Computed values

1. Ga2Si2O7 [C2/m]: r²SCAN lattice parameter a 6.279 Å, lattice constant b 8.074 Å, lattice parameter c 4.669 Å
2. Ir2CoPt [P4mm], Al substituting for Co, 1 in 8: GGA-PBEsol lattice parameter a 2.694 Å, lattice parameter c 7.453 Å, avg. dopant–NN distance (12 neighbors) 2.659 Å, lattice volume change on a per-atom basis 0.670 %
3. Pd₂P [Fm3̄m]: r²SCAN lattice parameter a 5.689 Å, crystal density 8.794 g cm⁻³, mean NN distance 2.464 Å, minimum atomic pair distance r_min 2.464 Å
4. Mg₂NaCsSb₂ [P4mm]: r²SCAN lattice parameter a 4.746 Å, lattice parameter c 9.243 Å
5. SbAuF6 [P-1], H substituting for F (site 2 of 3), 1 in 24: GGA-PBEsol lattice parameter a 5.371 Å, lattice constant b 5.631 Å, lattice parameter c 5.936 Å, avg. dopant–NN distance (2 neighbors) 1.924 Å, lattice volume change on a per-atom basis -6.081 %
6. Sc2V2GeSi [P4mm], Sb substituting for Ge, 1 in 4: r²SCAN lattice parameter a 3.762 Å, lattice parameter c 7.252 Å, avg. dopant–NN distance (9 neighbors) 2.796 Å, lattice volume change on a per-atom basis 1.885 %
7. Co₃Ru₃Ta₂ [Pmm2]: r²SCAN lattice parameter a 3.759 Å, lattice constant b 5.316 Å, lattice parameter c 5.284 Å
8. W₃NbS₆Te₂ [P3m1]: r²SCAN+D3(BJ) lattice parameter a 3.295 Å, lattice parameter c 25.39 Å
9. PdRh₂Ni₂ [Immm]: r²SCAN lattice parameter a 2.658 Å, lattice constant b 3.666 Å, lattice parameter c 13.29 Å, crystal density 11.02 g cm⁻³, mean NN distance 2.616 Å, mean Rh–neighbor distance (12 nearest neighbors) 2.632 Å
10. FeCrAs [P6̄2m]: GGA-PBEsol (remark: not the ground state) lattice parameter a 5.915 Å, lattice parameter c 3.624 Å; vs measured: a = 6.096, c = 3.651 Å
11. Ga₃ZnY, (100) film, with a thickness of about 8 Å: GGA-PBEsol lattice parameter a 4.157 Å, lattice constant b 10.48 Å, mean NN distance 2.624 Å, geometric thickness (center to center of the outermost atoms) 6.722 Å
12. SnCa₃Sr₃S₈ [R3̄m]: r²SCAN lattice parameter a 8.173 Å, lattice parameter c 20.49 Å
13. Mo₆W₅Ta [Immm]: r²SCAN lattice parameter a 4.477 Å, lattice constant b 6.336 Å, lattice parameter c 13.46 Å
14. Al₂AgNi [P4/mmm], platinum dopant on a nickel site, on 1 of 8 sublattice sites: r²SCAN lattice parameter a 2.907 Å, lattice parameter c 6.677 Å, avg. dopant–NN distance (8 neighbors) 2.562 Å, lattice volume change on a per-atom basis 1.387 %
15. Rb₂TeSe₂ [Cmc2₁]: HSE lattice parameter a 8.047 Å, lattice constant b 11.16 Å, lattice parameter c 8.151 Å, crystal density 4.143 g cm⁻³, mean NN distance 2.950 Å, minimum atomic pair distance r_min 2.553 Å
16. NaBS2 [R-3c], Pb substituting for Na, 8.33% Pb: r²SCAN lattice parameter a 15.09 Å, lattice parameter c 7.502 Å, avg. dopant–NN distance (6 neighbors) 3.047 Å, lattice volume change on a per-atom basis 0.694 %
17. LiCN₄H₂O [P1̄]: HSE06+D3 lattice parameter a 3.365 Å, lattice constant b 7.309 Å, lattice parameter c 7.417 Å, crystal density 1.732 g cm⁻³, mean NN distance 1.282 Å, average layer-to-layer distance 7.354 Å
18. titanium disulfide [I4₁/amd], ruthenium dopant on a titanium site, on 1 of 8 sublattice sites: r²SCAN lattice parameter a 6.904 Å, lattice parameter c 9.715 Å, avg. dopant–NN distance (6 neighbors) 2.404 Å, lattice volume change on a per-atom basis -1.823 %
19. Ni₂CoW [I4̄m2]: r²SCAN lattice parameter a 3.585 Å, lattice parameter c 7.151 Å
20. SnGaY₂Ge [P2₁/m]: r²SCAN lattice parameter a 4.239 Å, lattice constant b 8.659 Å, lattice parameter c 6.329 Å
21. Mo₁₂Sr₂PS₁₅ [R3]: r²SCAN lattice parameter a 9.264 Å, lattice parameter c 23.41 Å
22. AgCuF6 [P312]: r²SCAN lattice parameter a 4.851 Å, lattice parameter c 4.651 Å
23. ZrHfO₂Se₂ [Pmm2]: GGA-PBEsol lattice parameter a 3.930 Å, lattice constant b 3.943 Å, lattice parameter c 7.564 Å
24. AlNb₁₄Ti [P4/mmm]: r²SCAN lattice parameter a 6.601 Å, lattice parameter c 6.552 Å
25. In₇Pd₂Ca [I4/mmm]: r²SCAN lattice parameter a 4.635 Å, lattice parameter c 21.58 Å, crystal density 7.570 g cm⁻³, mean NN distance 2.865 Å, minimum atomic pair distance r_min 2.742 Å
26. Al₂Au₄ScCa [R3̄m]: r²SCAN lattice parameter a 4.520 Å, lattice parameter c 26.10 Å
27. Sn₁₃Co₂ [P1̄], germanium dopant on a tin site (site 1 of 7), on 1 of 26 sublattice sites: r²SCAN lattice parameter a 6.841 Å, lattice constant b 6.914 Å, lattice parameter c 8.764 Å, avg. dopant–NN distance (2 neighbors) 2.199 Å, lattice volume change on a per-atom basis -0.944 %
28. Pb4SSeTe2 [P2/m]: r²SCAN lattice parameter a 7.713 Å, lattice constant b 4.460 Å, lattice parameter c 7.725 Å
29. Y2SbTe [P4/mmm], Ge substituting for Sb, 1 in 8: r²SCAN lattice parameter a 4.363 Å, lattice parameter c 6.162 Å, avg. dopant–NN distance (6 neighbors) 2.936 Å, lattice volume change on a per-atom basis -0.767 %
30. Sc₆Si₂C [Fm3̄m]: r²SCAN lattice parameter a 8.761 Å
31. tetragonal scheelite bismuth vanadate [I4₁/a], germanium dopant on a vanadium site, on 1 of 4 sublattice sites: r²SCAN lattice parameter a 5.105 Å, lattice parameter c 11.53 Å, avg. dopant–NN distance (4 neighbors) 1.777 Å, lattice volume change on a per-atom basis -1.421 %
32. L12 Rh₃Nb, palladium dopant on a niobium site, doped with 12.5% palladium: r²SCAN lattice parameter a 3.863 Å, avg. dopant–NN distance (12 neighbors) 2.740 Å, lattice volume change on a per-atom basis -0.239 %